| Crystal | Space group | Case | Method | Remark | Result | lab value |
|---|---|---|---|---|---|---|
| SrCdF4 | P4/mmm | - | LDA (VWN) | - | electron effective mass 0.48 m₀ | - |
| Ga₆InAlN₈ | P4̄2m | neutral vacant N site (Vac_N) (next to 1 Al and 3 Ga), 32-atom supercell, referenced to the pure elements | PET-OMat-S (machine-learned potential) | - | defect formation energy 3.12 eV | - |
| (0001) Ru₃Ga surface | P6₃/mmc | 4.4 Å thin film | RPBE | - | mean density of states in a window of roughly ±0.2 eV centred on E_F 1.221 states/eV per atom; highest spin magnetic moment among all atomic sites 0.000 μB | - |
| Mg₃Zn₃S₂Se₃Te | Pm | - | HSE06@PBE | - | theoretical E_g 2.01 eV | - |
| (101̄0) hcp technetium surface | P6₃/mmc | 11.8 Å thin film | r2SCAN | doubtful: it includes the strain energy of another functional's geometry | surface energy σ 2.63 J/m² | - |
| Mg3ZnO4 | P-43m | - | PET-OMat-S (machine-learned potential) | - | G_H 48.73 GPa; Young's modulus (Voigt–Reuss–Hill average) 128.3 GPa; ΔE_mix vs. F4̄3m ZnO and F4̄3m MgO -9.306 meV per atom | - |
| MnFeNi2 | Pmmm | (110) surface, 8.3 Å film | optB88-vdW | doubtful: it includes the strain energy of another functional's geometry | surface energy σ 2.32 J/m² | - |
| YPtSb | F-43m | - | PBEsol | - | theoretical width of the largest electronic gap close to E_F 0.424 eV; theoretical HOMO-LUMO gap 0.424 eV | band gap = 0.16 eV (high-temperature resistivity) |